First-principles data

GGA-PBEsol predicts that Mo2PtC in P-3m1 has a D(E) averaged from about 0.4 eV below to about 0.4 eV above E_F of 0.698 states/eV per atom.
r²SCAN predicts that Ba2SrCaSe4 in P2/m has an E_form of -2.34 eV/atom.
HSE06+BSE gives GaGe3C3N in Pm a n(589 nm) with excitonic effects of 2.828.
GGA-PBEsol predicts that TaNbRu3 in Cmcm has a D(E) averaged from about 0.4 eV below to about 0.4 eV above E_F of 0.724 states/eV per atom and an excess enthalpy over a mechanical mixture of I4/mmm Ta₂Ru₃ and I4/mmm Nb₂Ru₃ of 0.038 meV/atom.
GGA-PBEsol gives the (10-10) surface of ScCoGe in P-62m (22.0 Å film) a nearest-neighbor distance averaged over all atoms of 2.505 Å, a film thickness t from the outermost nuclear positions of 20.91 Å and a min. internuclear distance of 2.346 Å.
HSE predicts that RhCo₅Ni₂(100) in Pmmn (film thickness 4.0 Å) has a theoretical band-gap energy of 0.00 eV.
In the lab, SrAuBi (P63mc) shows a = 4.782, c = 8.64 Å (single crystal, 110 K, synchrotron single-crystal X-ray diffraction). GGA-PBEsol predicts that SrAuBi in P63mc has a length of lattice vector a of 4.820 Å, a lattice parameter c of 8.481 Å, a density of 9.605 g cm⁻³, a nearest-neighbor distance averaged over all atoms of 2.987 Å and a min. internuclear distance of 2.815 Å.
HSE predicts that a neutral Sc antisite on the Hf site (Sc_Hf) in ScHf₂B₆ in P3̄1m (pure-element reservoirs, 27-atom supercell) (remark: doubtful: it includes the strain energy of another functional's geometry) has a ΔE_f of 0.77 eV.